Simulation summary

| formula | space group | system | measured | functional | result |
|---|---|---|---|---|---|
| MoAlN2 | P3m1 | - | - | PET-OMat-S (machine-learned potential) | G_Hill 72.58 GPa; Young's modulus (Voigt–Reuss–Hill average) 195.3 GPa; elastic modulus C11 282.7 GPa; elastic modulus C12 194.2 GPa; elastic modulus C13 114.6 GPa; elastic modulus C33 501.5 GPa |
| wurtzite zinc monoxide | - | - | shear modulus = 43 GPa (wurtzite, Voigt average from measured single-crystal stiffnesses), Young's modulus = 122 GPa (hexagonal, polycrystal, 293 K), C11 = 209.7 GPa (zincite, single crystal, 298 K), C12 = 121.1 GPa (single crystal), C13 = 106.1 GPa (300 K) | GGA-PBEsol | G_Hill 40.71 GPa; Young's modulus (Voigt–Reuss–Hill average) 111.7 GPa; elastic modulus C11 204.7 GPa; elastic modulus C12 124.4 GPa; elastic modulus C13 110.0 GPa |
| rutile tin(IV) oxide | P42/mnm, tetragonal | - | shear modulus = 101.8 GPa (rutile), Young's modulus = 263 GPa (298 K), C11 = 261.7 GPa (single crystal), C12 = 177.2 GPa (single crystal), C13 = 155.5 GPa (single crystal), C33 = 449.6 GPa (single crystal) | GGA-PBEsol | G_Hill 87.15 GPa; Young's modulus (Voigt–Reuss–Hill average) 226.8 GPa; elastic modulus C11 228.0 GPa; elastic modulus C12 161.5 GPa; elastic modulus C13 142.6 GPa; elastic modulus C33 402.1 GPa |
| zinc-blende boron monophosphide | - | at 5 GPa | BP (F-43m) at ambient pressure: shear modulus = 157 GPa (polycrystal, derived from nanoindentation modulus and X-ray bulk modulus), Young's modulus = 362 GPa (polycrystal, nanoindentation), C11 = 315 GPa (293 K), C12 = 100 GPa (293 K), C44 = 160 GPa (293 K) | GGA-PBEsol | G_Hill 170.2 GPa; Young's modulus (Voigt–Reuss–Hill average) 392.3 GPa; elastic modulus C11 369.0 GPa; elastic modulus C12 97.50 GPa; elastic modulus C44 198.1 GPa |
| fcc La | Fm-3m | - | C11 = 34.5 GPa (fcc, single crystal, 298 K, metastable fcc phase), C12 = 20.4 GPa (fcc, single crystal, 298 K, metastable fcc phase), C44 = 18 GPa (fcc); La (P63/mmc): Young's modulus = 39 GPa (polycrystal, 298 K, as-cast ingot with voids and Si impurity, tensile test); La (α, P63/mmc): shear modulus = 14.3 GPa (298 K) | PET-OMAD-S (machine-learned potential) | G_Hill 1.61 GPa; Young's modulus (Voigt–Reuss–Hill average) 4.74 GPa; elastic modulus C11 30.50 GPa; elastic modulus C12 26.46 GPa; elastic modulus C44 1.39 GPa; maximum phonon frequency at Γ (simulation cell) 57.79 cm^-1 |
| B3 aluminium antimonide | - | +3% biaxial strain in the (001) plane | unstrained AlSb (F-43m): shear modulus = 31.9 GPa, Young's modulus = 83 GPa (polycrystal, 298 K), Poisson's ratio = 0.26 (polycrystal, 298 K) | GGA-PBEsol | G_Hill 28.36 GPa; Young's modulus (Voigt–Reuss–Hill average) 70.83 GPa; energy relative to the unstrained structure 12.59 meV atom⁻¹; average of the two in-plane principal stresses (tension taken as positive) 2.204 GPa; Poisson's ratio (Voigt–Reuss–Hill average) 0.249 |
| Cu3Sc2GaO6 | C2/m, monoclinic | - | - | PET-OMAD-S (machine-learned potential) | G_Hill 49.47 GPa; Young's modulus (Voigt–Reuss–Hill average) 133.6 GPa; maximum phonon frequency at Γ (simulation cell) 688.1 cm^-1; alloy formation enthalpy from the R-3m parent compounds CuGaO2 and CuScO2 27.62 meV atom⁻¹; Poisson's ratio (Voigt–Reuss–Hill average) 0.350; polycrystalline longitudinal sound velocity 6.465 km/s |
| rock-salt strontium monoxide | - | - | shear modulus = 58.7 GPa, Young's modulus = 142.3 GPa (300 K, Hill average of single-crystal elastic constants), C11 = 160.1 GPa (rock salt, single crystal), C12 = 47 GPa, C44 = 56 GPa (NaCl type, single crystal, 298 K, adiabatic), Poisson's ratio = 0.212 (rock salt, single crystal, 300 K, Hill average from single-crystal constants, ultrasonic pulse) | PET-OMAD-S (machine-learned potential) | G_Hill 55.85 GPa; Young's modulus (Voigt–Reuss–Hill average) 138.4 GPa; elastic modulus C11 173.5 GPa; elastic modulus C12 45.69 GPa; elastic modulus C44 51.05 GPa; Poisson's ratio (Voigt–Reuss–Hill average) 0.239 |
| cubic dirubidium sulfide | - | at 6 GPa | - | GGA-PBEsol | G_Hill 6.41 GPa; Young's modulus (Voigt–Reuss–Hill average) 18.28 GPa; elastic modulus C11 53.16 GPa; elastic modulus C12 35.62 GPa; elastic modulus C44 5.18 GPa |
| NbMoCN | P3m1 | - | - | PET-OMat-S (machine-learned potential) | G_Hill 167.9 GPa; Young's modulus (Voigt–Reuss–Hill average) 425.5 GPa; elastic modulus C11 473.0 GPa; elastic modulus C12 181.2 GPa; elastic modulus C13 209.0 GPa; elastic modulus C33 622.7 GPa |
| B1 lead monosulfide | - | - | shear modulus = 31.9 GPa (galena, 298 K, Voigt-Reuss-Hill average), Young's modulus = 70.2 GPa (rock salt, ultrasonic sound velocity), C11 = 127 GPa (rock salt, 300 K), C12 = 28.9 GPa (galena, 298 K), C44 = 24.8 GPa (galena, single crystal, 298 K), Poisson's ratio = 0.27 (295 K, Voigt-Reuss-Hill average of measured elastic constants) | GGA-PBEsol | G_Hill 33.00 GPa; Young's modulus (Voigt–Reuss–Hill average) 83.66 GPa; elastic modulus C11 148.6 GPa; elastic modulus C12 15.69 GPa; elastic modulus C44 19.79 GPa; Poisson's ratio (Voigt–Reuss–Hill average) 0.268 |
| α-caesium chloride | - | - | shear modulus = 10 GPa, Young's modulus = 25 GPa (cubic, polycrystal, 293 K), C11 = 36.4 GPa (single crystal, 293 K, ultrasonic), C12 = 8.82 GPa (CsCl type, single crystal, 298 K), C44 = 8 GPa (CsCl type, 298 K) | GGA-PBEsol | G_Hill 10.94 GPa; Young's modulus (Voigt–Reuss–Hill average) 27.46 GPa; elastic modulus C11 37.67 GPa; elastic modulus C12 9.16 GPa; elastic modulus C44 9.16 GPa |
| perovskite caesium cadmium fluoride | - | - | shear modulus = 28.04 GPa (perovskite (cubic), 298 K, Hill average from single-crystal constants, ultrasonic pulse), C11 = 107.8 GPa (elastic wave velocities), C12 = 40.5 GPa (elastic wave velocities), C44 = 25 GPa (elastic wave velocities) | GGA-PBEsol | G_Hill 26.45 GPa; Young's modulus (Voigt–Reuss–Hill average) 69.64 GPa; elastic modulus C11 113.3 GPa; elastic modulus C12 38.29 GPa; elastic modulus C44 20.86 GPa |
| TiNb2C3 | P-3m1, trigonal | - | - | PET-MAD-S 1.6 (machine-learned potential) | G_Hill 163.2 GPa; Young's modulus (Voigt–Reuss–Hill average) 399.2 GPa; elastic modulus C11 450.8 GPa; elastic modulus C12 120.4 GPa; elastic modulus C13 152.8 GPa; elastic modulus C33 408.0 GPa |
| antifluorite disodium selenide | Fm-3m, cubic | +2% biaxial strain in the (110) plane | - | GGA-PBEsol | G_Hill 14.65 GPa; Young's modulus (Voigt–Reuss–Hill average) 36.07 GPa; energy relative to the unstrained structure 3.119 meV atom⁻¹; average of the two in-plane principal stresses (tension taken as positive) 0.943 GPa; Poisson's ratio (Voigt–Reuss–Hill average) 0.231 |
| dipotassium telluride | Fm-3m, cubic | -1% biaxial strain in the (001) plane | - | GGA-PBEsol | G_Hill 6.97 GPa; Young's modulus (Voigt–Reuss–Hill average) 18.21 GPa; energy relative to the unstrained structure 0.937 meV atom⁻¹; average of the two in-plane principal stresses (tension taken as positive) -0.265 GPa; Poisson's ratio (Voigt–Reuss–Hill average) 0.306 |
| SrAs2O6 | P-31m | - | - | GGA-PBEsol | G_Hill 61.87 GPa; Young's modulus (Voigt–Reuss–Hill average) 158.5 GPa; elastic modulus C11 277.6 GPa; elastic modulus C12 109.4 GPa; elastic modulus C13 57.65 GPa; elastic modulus C33 149.8 GPa |
| MgZn2Te3 | P3m1 | - | - | PET-OMAD-S (machine-learned potential) | G_Hill 17.95 GPa; Young's modulus (Voigt–Reuss–Hill average) 47.28 GPa; elastic modulus C11 70.69 GPa; elastic modulus C12 29.97 GPa; elastic modulus C13 26.78 GPa; elastic modulus C33 78.74 GPa |
| Sc2AlN3 | I4/mmm, tetragonal | +4.5% uniaxial strain along [001] | - | GGA-PBEsol | G_Hill 155.2 GPa; Young's modulus (Voigt–Reuss–Hill average) 365.6 GPa; elastic modulus C11 476.5 GPa; elastic modulus C12 73.75 GPa; elastic modulus C13 104.7 GPa |
| TaMo3 | Fm-3m, cubic | - | - | PET-OMAD-S (machine-learned potential) | G_Hill 84.35 GPa; Young's modulus (Voigt–Reuss–Hill average) 226.7 GPa; maximum phonon frequency at Γ (simulation cell) 223.9 cm^-1; enthalpy of mixing ΔH_mix with respect to pure Im-3m molybdenum and Im-3m tantalum -103.5 meV atom⁻¹; Poisson's ratio (Voigt–Reuss–Hill average) 0.344; polycrystalline longitudinal sound velocity 5.362 km/s |
| M'-yttrium orthotantalate | - | - | YTaO4 (P2/c): Young's modulus = 182 GPa (film, nanoindentation) | GGA-PBEsol | G_Hill 74.37 GPa; Young's modulus (Voigt–Reuss–Hill average) 192.6 GPa; Poisson's ratio (Voigt–Reuss–Hill average) 0.295; polycrystalline longitudinal sound velocity 5.788 km/s; polycrystalline transverse sound velocity 3.122 km/s |
| ScYAlN3 | P3m1, trigonal | - | - | PET-OMAD-S (machine-learned potential) | G_Hill 117.5 GPa; Young's modulus (Voigt–Reuss–Hill average) 293.9 GPa; elastic modulus C11 363.4 GPa; elastic modulus C12 129.6 GPa; elastic modulus C13 91.41 GPa; elastic modulus C33 415.2 GPa |
| AuCuSn2 | P-3m1, trigonal | - | - | PET-MAD-S 1.6 (machine-learned potential) | G_Hill 27.66 GPa; Young's modulus (Voigt–Reuss–Hill average) 74.64 GPa; elastic modulus C11 111.6 GPa; elastic modulus C12 72.06 GPa; elastic modulus C13 56.02 GPa; elastic modulus C33 154.5 GPa |
| C15 CaAl2 | Fd-3m | - | Young's modulus = 85.5 GPa (nanoindentation), C11 = 97 GPa | PET-OMAD-S (machine-learned potential) | G_Hill 36.46 GPa; Young's modulus (Voigt–Reuss–Hill average) 89.37 GPa; elastic modulus C11 103.7 GPa; elastic modulus C12 29.60 GPa; elastic modulus C44 36.06 GPa; Poisson's ratio (Voigt–Reuss–Hill average) 0.226 |